Simulation summary

- SbAsSe3 (P3m1): HSE06 with spin-orbit coupling minimum direct gap minus fundamental gap from HSE06 with spin-orbit coupling 0.01 eV, Eg(HSE06) − Eg(HSE06+SOC) 0.12 eV
- BaCr2VO6 (Cmc21, orthorhombic): r2SCAN+U volume per atom 14.1 A^3/atom
- ordered CdSe0.5S0.5 (P3m1, trigonal), temperature: 300: Boltzmann equation in the hybrid HSE06 κl,avg (HSE06, T = 300 K) 10.1 W m⁻¹ K⁻¹, smallest principal value of the HSE06 BTE lattice thermal conductivity tensor at room temperature 9.81 W m⁻¹ K⁻¹, κL anisotropy (max/min) at room temperature from the HSE06 phonon BTE 1.07, mean ratio of phonon linewidth to phonon frequency at room temperature from the Boltzmann equation with HSE06 force constants 2.04 %, off-diagonal fraction κOD/κL at room temperature from phonon Boltzmann transport at the HSE06 level 0.57 %
- Y2AlTeSeBr3Cl2 (C2, monoclinic): Meep, on r2SCAN with the gap of HSE06 wire grid polarizer contrast ratio at 193 nm 53.4 dB, transmittance of the wire-grid polariser at a wavelength of 193 nm 28 %
- MnFe3O4 (P-1, triclinic): r2SCAN+U volume per atom 10.4 A^3/atom
- rock salt HoS: DFT (r2SCAN) volume per atom 20.5 A^3/atom; vs lab value: volume = 20.36 Å³/atom (diffraction)
- Ag2AuRhS4 (Pbam): DFT (r2SCAN) mass per unit volume 6.81 g/cm³, signed distance to the hull of all other phases (positive above) 10 meV atom⁻¹, E_coh 3.60 eV atom⁻¹
- BaGeN2(010) slab (Cmce, orthorhombic): DFT (r2SCAN) ionization energy 1.96 eV
- Sc4CON2 (R-3m, rhombohedral), spin-orbit: if heavy: linear response in r2SCAN EPC constant λ 0.31
- LaSiBO5 (P31): Boltzmann equation in r2SCAN off-diagonal share of the lattice thermal conductivity at room temperature from r2SCAN Boltzmann transport 9.87 %, κL anisotropy (max/min) at room temperature from the r²SCAN phonon BTE 1.72, r2SCAN BTE phonon thermal conductivity κph in the direction of poorest heat conduction at room temperature 3.07 W m⁻¹ K⁻¹, mean fractional phonon linewidth at room temperature from r²SCAN Boltzmann transport calculations 1.63 %, average lattice thermal conductivity at room temperature from the Boltzmann transport equation with r2SCAN 3.82 W m⁻¹ K⁻¹
- Cd5P2I4(001) slab (Cm, monoclinic): r2SCAN+rVV10 (remark: may be polar) E_surf 0.39 J/m^2
- chalcopyrite MgSiN2, temperature: 300: hybrid DFT (HSE06) κL along c at room temperature (HSE06, phonon BTE) 57.79 W m⁻¹ K⁻¹; vs lab value: MgSiN2 (Pna21): thermal conductivity = 23 W/(m K) (polycrystal, 300 K)
- LiPdSb (P63/mmc, hexagonal): DFT (r2SCAN) rigidity modulus 19 GPa, Young's modulus E 53 GPa
- CsAcS2(10-17) slab (R-3m, rhombohedral): r2SCAN+rVV10 E_surf 0.49 J/m^2
- ordered AuIn0.5Ga1.5 (P-4m2, tetragonal): DFT (r2SCAN) rms group velocity of electrons at the Fermi energy 11.84 10⁵ m/s, plasma frequency ωp along a 7.32 eV, b-axis plasma energy ħω_p 7.32 eV, plasma frequency ωp along c 7.26 eV
- hexagonal CdS(10-10) slab: r2SCAN+rVV10 ionization energy 6.21 eV; vs lab value: CdS (P63mc): ionisation energy = 7.21 eV
- Y2HfGeTe6 (C2/m, monoclinic): r2SCAN+rVV10 mass per unit volume 6.12 g/cm³, signed distance to the hull of all other phases (positive above) 69 meV atom⁻¹, E_coh 4.51 eV atom⁻¹
- Hf2Zr2C3Cl2 (R-3m): Meep, on r2SCAN+D4 wire grid polarizer contrast ratio at 193 nm 38.1 dB, transmittance of the wire-grid polariser at a wavelength of 193 nm 27 %
- Ta3Mo5C4N4 (Pmm2, orthorhombic): DFT (r2SCAN) volume per atom 10.5 A^3/atom
- PtSi2 (Pnnm, orthorhombic): DFT (r2SCAN) mass per unit volume 8.71 g/cm³, signed distance to the hull of all other phases (positive above) 43 meV atom⁻¹, E_coh 5.41 eV atom⁻¹, D(EF) 0.34 per eV per atom
- AgCuMgGeTe4 (I-4, tetragonal): r2SCAN+rVV10 E_f -0.30 eV atom⁻¹
- Be2Ta3N4 (P63/mmc, hexagonal): DFT (r2SCAN) mass per unit volume 12.20 g/cm³, signed distance to the hull of all other phases (positive above) 237 meV atom⁻¹, E_coh 6.63 eV atom⁻¹, D(EF) 0.31 per eV per atom
- AgCl(0001) slab (P63/mmc, hexagonal): DFT (r2SCAN) E_surf 0.16 J/m^2
- Na3BiSb2Se6 (P-1, triclinic): r2SCAN, of the electrons alone, at long wavelengths birefringence magnitude 0.812, refractive index n 2.966
- Mg2W3O8 (P213, cubic): DFT (r2SCAN) volume per atom 11.8 A^3/atom
- RuTeSe (P213, cubic): r2SCAN+rVV10 calculated smallest direct band-gap energy Eg,dir 0.77 eV
- LaB3O6 (R3, rhombohedral): DFT (r2SCAN) total magnetic moment per atom 0.00 Bohr magnetons per atom
- Ga5Al3Se12 (R3m): at 0 K, r2SCAN+rVV10 max. clamped EO coefficient rij 9.58 pm/V, max. n³r^S 166.8 pm/V, maximum clamped electro-optic figure of merit n³r/ε (ε along the field) 20.50 pm/V
- HfSnO3 (R3m): r2SCAN+rVV10 E_f -2.76 eV atom⁻¹
- BaTaNbO6 (P63, hexagonal): r2SCANh, of the electrons alone, at long wavelengths birefringence magnitude 0.250, refractive index n 1.919
- Be2ZnAs2 (P-4m2): DFT (r2SCAN) E_f -0.17 eV atom⁻¹
- BiPd4Te7 (R3, rhombohedral): DFT (r2SCAN) volume per atom 24.8 A^3/atom